First-principles data

When Pt8GeSi7 (Pm) (-1.5% biaxial strain in the (010) plane) is calculated with PET-OMat-S (machine-learned potential), the atomic volume is 15.3 Å3/atom.

We ran DFT-LDA on Hg2Au2O5 (P-3m1) and found that its DOS near EF (about ±0.2 eV) is 0.438 states/eV per atom.

When a 2D form of CdTeMoO₆ (+1% biaxial strain in its plane) is calculated with HSE06@PBE, the ionization potential is 8.70 eV.

We ran MACE-MPA-0 (machine-learned potential) on trigonal Zn₂MgTe₃ (P3m1) and found that its atomic volume is 31.4 Å3/atom.

We ran SCAN on orthorhombic Ga₂ZrSc (Pmmm) (remark: doubtful: it includes the strain energy of another functional's geometry) and found that its heat of formation is -0.64 eV per atom.

We ran PW91 on tetragonal MgKSb (P4/nmm) and found that its heat of formation is -0.66 eV per atom.

When rhombohedral ordered Cd₀.₂Zn₀.₈Se₀.₂Te₀.₈ (R-3m) is calculated with DFT (r2SCAN), the atomic volume is 23.4 Å3/atom.

We ran DFT (PBE) on α-quartz SiO₂ (P3₁21) (+2% biaxial strain in the (0001) plane, other dimensions held) and found that its E_strain is 2.003 meV atom⁻¹ and its average of the two in-plane principal stresses (tension taken as positive) is 1.457 GPa.

As measured, AgCaAs (P-62m) has a volume of 21.32 Å³/atom (diffraction). We ran PET-OMat-S (machine-learned potential) on hexagonal AgCaAs (P6₃/mmc) and found that its atomic volume is 22.9 Å3/atom.

We ran DFT (PBE) on trigonal Cd₃S₂Te (P3m1) and found that its lattice parameter a is 4.346 Å, its unit cell dimension c is 10.71 Å, its density ρ is 5.014 g/cc and its ⟨dNN⟩ is 2.609 Å.

When orthorhombic Ti₂VZrSi₄ (Pmm2) is calculated with rev-vdW-DF2, the DOS near EF (about ±0.2 eV) is 0.572 states/eV per atom.

We ran DFT (PBEsol) on Co3PdMn2 (P3m1) (+4.5% shear strain between [0001] and [11-20]) and found that its magnetic moment is 0.88 Bohr magnetons per atom.

We ran WC on tetragonal ordered Hf₀.₅Zr₀.₂₅Ti₀.₂₅O₂ (I-42m) and found that its atomic volume is 10.8 Å3/atom.

We ran PET-OMAD-S (machine-learned potential) on tetragonal Bi₂GaAu (P4/mmm) and found that its heat of formation is 0.08 eV per atom.

We ran DFT (r2SCAN) on tetragonal MnTiLa₂O₆ (P4/mmm) and found that its magnetic moment is 0.38 Bohr magnetons per atom.

We ran revPBE on cubic RhMo₂ (Fm-3m) (at 3 GPa) and found that its DOS near EF (about ±0.2 eV) is 1.065 states/eV per atom and its mean Fermi velocity ⟨vF⟩ is 3.836 10⁵ m/s.

We ran DFT-LDA on orthorhombic Ni₂Pd₃RhFe₂ (Pmmm) and found that its DOS near EF (about ±0.2 eV) is 0.957 states/eV per atom, its spin polarisation near the Fermi level is -36.38 % and its largest local spin magnetic moment μ_spin is 2.948 μB.

When monoclinic ordered Sr₀.₅Ca₀.₅Mg₂Sb₂ (P2/m) is calculated with PBEsol+U, the atomic volume is 28.8 Å3/atom.

We ran DFT (PBE) on orthorhombic ZnCu₃O₄ (Imm2) and found that its atomic volume is 11.4 Å3/atom.

We ran DFT (PBE) on tetragonal CoMnSr₂O₆ (P4/mmm) (-1% biaxial strain in the (110) plane) and found that its atomic volume is 11.1 Å3/atom.

We ran DFT-LDA on hexagonal NiReP (P-62m) (on the lattice of MnNiP) and found that its calculated E_gap is 0.00 eV.

We ran revPBE on hcp Co (P6₃/mmc) and found that its lowest optical phonon frequency at Γ (imaginary shown as negative) is 138.5 cm-1.

When rhombohedral ordered Ga₀.₂Al₀.₈Sb (R3m) is calculated with DFT-LDA, the heat of formation is -0.19 eV per atom.

When cubic GePb₇ (P-43m) is calculated with PW91, the heat of formation is 0.26 eV per atom.

In the lab, La2CuO4 (I4/mmm) shows a = 3.81, c = 13.18 Å (tetragonal). In the lab, La2CuO4 (Cmce) shows a density of 7.03 g/cm³ (single crystal, annealed in N2). When T′-La2CuO4 (I4/mmm) is calculated with DFT (PBEsol), the density ρ is 6.865 g/cc, the ⟨dNN⟩ is 2.194 Å, the lattice parameter a is 3.962 Å, the unit cell dimension c is 12.49 Å and the average nearest-neighbor distance at the 4-coordinate La site is 2.353 Å.

When orthorhombic ordered Mg₀.₇₅Hg₀.₂₅S₀.₂₅Te₀.₇₅ (Pmm2) (+1% uniaxial strain along [100]) is calculated with DFT (PBE), the hole conductivity effective mass (directional harmonic mean) is 0.333 m_0.

We ran DFT (r2SCAN) on AgIn5Se8 (F-43m) and found that its DOS near EF (about ±0.4 eV) is 0.266 states/eV per atom.

We ran DFT (r2SCAN) on Ta2Si (I4/mcm) (+3% biaxial strain in the (100) plane) and found that its DOS near EF (about ±0.2 eV) is 0.485 states/eV per atom.

When trigonal ordered Sn₀.₃₇₅Si₀.₁₂₅Ge₀.₅ (P3m1) is calculated with DFT (PBE), the calculated E_gap is 0.00 eV.

We ran RPBE on rhombohedral B₂NP (R3m) (+1.5% biaxial strain in the (0001) plane) and found that its calculated E_gap is 0.67 eV.

We ran DFT-LDA on hexagonal Nb₅TaN₆ (P-62m) (-0.8% biaxial strain in the (0001) plane) and found that its atomic volume is 10.4 Å3/atom.

We ran PET-OMat-S (machine-learned potential) on TaNbP2 (Imm2) and found that its Voigt–Reuss–Hill shear modulus is 111.5 GPa, its E_VRH is 281.5 GPa, its isotropic Poisson ratio (VRH) is 0.262, its longitudinal sound velocity vl (polycrystalline) is 6.310 km s⁻¹, its aggregate shear-wave velocity VS is 3.583 km s⁻¹ and its θD from elastic constants is 470.2 K.